First-principles data

Within PBE, Sn3Si7 (R3m, #160) (under biaxial strain of -2% in the (0001) plane) (remark: doubtful) is found to have an electronic DOS in a window of about ±0.2 eV centered on the Fermi energy of 0.075 states/eV per atom. Ir2Pd (I4/mmm) (+1.6% biaxial strain in the (001) plane, other dimensions held) was studied in PET-OMat-S (machine-learned potential) (remark: without LO-TO splitting), where its ω_max(Γ) equals 180 1/cm. MoCo2 (P63/mmc) was studied in r2SCAN (remark: doubtful: it includes the strain energy of another functional's geometry), where its formation energy from the elements equals 0.2 eV per atom. Within PBEsol, MgCd2HgTe4 (Pm, #6) (remark: doubtful: it includes the strain energy of another functional's geometry) is found to have a formation energy from the elements of -0.4 eV per atom. Experimentally, SrRuO3 (Pnma) has an ordered moment of 1.4 μB (for Ru, neutron powder diffraction). cubic SrRuO3 (Pm-3m, #221) was studied in r2SCAN (remark: not the ground state), where its electronic DOS in a window of about ±0.2 eV centered on the Fermi energy equals 0.231 states/eV per atom, its degree of spin polarisation around EF equals -60.49 % and its largest single-site spin moment (m_max) equals 1.610 μB. Within PBEsol, RuMoN2 (P3m1, #156) is found to have a calculated band gap of 0.0 eV. Within PET-OMat-S (machine-learned potential), GaAl5N6 (P-6m2) is found to have a minimum optical phonon frequency ω_min at the Γ point (imaginary modes negative) of -143.1 1/cm. CuPt-ordered InGaSb2 (R3m) was studied in PET-MAD-S 1.6 (machine-learned potential), where its average volume per atom equals 32 A^3/atom. Within r2SCAN, CaNi2P2 (I4/mmm, #139) (+1.2% axial strain in the [001] direction) is found to have an electronic DOS in a window of about ±0.2 eV centered on the Fermi energy of 0.422 states/eV per atom. HfZrO4 (P2_1/m, #11) was studied in PBE (remark: doubtful: it includes the strain energy of another functional's geometry), where its formation energy from the elements equals -3.5 eV per atom. TiTaRu2 (Fm-3m) (at 12 GPa) was studied in r2SCAN (remark: without LO-TO splitting), where its ω_max(Γ) equals 243 1/cm. Al2BP3 (P3m1, #156) was studied in rev-vdW-DF2, where its hole effective mass mh* harmonically averaged over directions equals 0.345 mₑ. Within PBE, antiperovskite Cr3GaN (Pm-3m, #221) (under biaxial strain of -1.2% in the (001) plane) is found to have an average volume per atom of 11 A^3/atom. Within PET-OMat-S (machine-learned potential), CdZn3S3Se (P3m1, #156) (under biaxial strain of +3% in the (0001) plane) is found to have an energy difference ΔE with respect to the unstrained lattice of 14.08 meV/atom and a direction-averaged in-plane stress σip (positive for tension) of 3.189 GPa. As measured, ZrGeTe4 (Cmc21) has a volume of 29.04 Å³/atom (150 K, diffraction). Within LDA, ZrGeTe4 (Cmc2_1, #36) is found to have an average volume per atom of 28 A^3/atom. Within rev-vdW-DF2, a 2D sheet of Sc2PCl2I is found to have an electron affinity (EA) of 3.9 eV.